First-principles data

[B3LYP] Ga6Al2N5P3 [Pm, monoclinic], C incorporated on the P sublattice (site 1 of 3), 1 in 6 (remark: doubtful: the cell isn't fully relaxed): calculated widest gap near the Fermi level = 0.394 eV, calculated gap between filled and empty levels = 0.000 eV, net spin moment of the cell = 0.250 μB, largest spin moment on one atom = 0.106 μB
[r2SCAN] Na5AgAs2 [C2/m, monoclinic]: calculated band gap = 0.83 eV
[PBEsol] BaAl4O7 [P63/m, hexagonal]: shear modulus (Hill average) = 87.98 GPa, Young's modulus (Hill average) = 222.9 GPa, elastic constant C11 = 278.7 GPa, elastic constant C12 = 121.4 GPa, elastic constant C13 = 76.95 GPa, elastic constant C33 = 325.1 GPa
[r2SCAN+D3(BJ)-ATM] SrBiNO5 [P1, triclinic], As incorporated on the Bi sublattice, 1 in 4: calculated widest gap near the Fermi level = 2.009 eV, calculated gap between filled and empty levels = 2.009 eV
[PET-OMat-S (machine-learned potential)] HgZn2Te3 [P3m1, trigonal]: shear modulus (Hill average) = 17.95 GPa, Young's modulus (Hill average) = 46.61 GPa, elastic constant C11 = 65.18 GPa, elastic constant C12 = 25.58 GPa, elastic constant C13 = 22.90 GPa, elastic constant C33 = 74.29 GPa
[PBEsol+DMFT] Ti8Ag4Al19Fe [I4/mmm]: largest lasting moment of a d shell in the paramagnet = 1.910 μB, largest instantaneous moment of a d shell = 2.334 μB
[PBEsol] Cd4ZnSTe4 [Cm], neutral Zn-on-Cd antisite (site 2 of 4), 30-atom cell, from the pure elements: defect formation energy = -0.05 eV
[HSE06] In5P4Sb [Cm, monoclinic], (010) surface plane, 4.2 Å film: ionization energy = 5.65 eV
[vdW-DF] In2Sb4Te9 [Cm, monoclinic], sheet, 2 layers (remark: doubtful): electron affinity = 4.67 eV
[HSE06] Sc2NiAg [P4/mmm], neutral Sc vacancy, 32-atom cell, from the pure elements (remark: doubtful: it includes the strain energy of another functional's geometry): defect formation energy = 1.38 eV
[HSE06+D3] orthorhombic SiAs2 [Pbam]: volume = 23.6 Å³/atom; vs measured: SiAs2 (Pa-3): volume = 18.21 Å³/atom (diffraction)
[WC] Co2PdSi2 [P4/mbm, tetragonal], (100) surface plane, 9.9 Å film: density of states within about 0.2 eV of the Fermi level = 0.693 states/eV per atom